* SnPS3 in R-3, No. 148, 2D sheet, 1L nanosheet: SCAN ionization energy 6.01 eV
* 1T-SnSSe, 2D sheet, 1L nanosheet: DFT (LDA) (remark: doubtful) ionization energy 6.74 eV
* ZrSiO4 in I41/amd, (110) surface, 4.7 Å film: DFT-PBEsol ionization energy 7.80 eV
* BiSbSeTe2 in R3m, No. 160, 2D sheet, 2 ML: DFT (LDA) (remark: doubtful) ionization energy 4.96 eV
* Na4ZrCO6(100) surface in C2, No. 5, 9.3 Å slab: PBE0@PBE ionization energy 6.01 eV
* BeTe (beryllium telluride) in F-43m, No. 216, (110) slab, 9.9 Å slab: HSE06@PBE ionization energy 5.62 eV
* InGaAlAs3(11-20) surface in P3m1, No. 156, 6.2 Å slab: DFT-HSE06 ionization energy 5.54 eV
* P, sheet: WC ionization energy 6.01 eV
* Cd2Hg2S3Se(11-20) surface in P3m1, No. 156, 8.5 Å slab: DFT-PBEsol ionization energy 5.90 eV
* KCl (muriate of potash), slab cut parallel to the (110) plane, ~8 Å thick: DFT-PBEsol ionization energy 5.54 eV
* r-BN in R3m, sheet, 2 layers: DFT (LDA) (remark: doubtful) ionization energy 5.99 eV
* SnO2 in P3221, (0001) surface, 6.3 Å film: SCAN ionization energy 8.18 eV; vs expt.: SnO2 (rutile, P42/mnm): ionisation energy = 8.5 eV
* Zn5S2Se2Te(100) surface in Imm2, No. 44, 6.0 Å slab: r2SCAN+D3(BJ) ionization energy 5.38 eV
* rock-salt PbSe in Fm-3m, (110) surface, 8.7 Å film: DFT-PBEsol ionization energy 4.77 eV
* Nb2AsP(010) surface in Imm2, No. 44, 3.4 Å slab: DFT-PBE ionization energy 4.84 eV
* InGaSSe in R3m, No. 160, 2D sheet, 4 ML: PBE+D3(BJ) (remark: doubtful) ionization energy 5.62 eV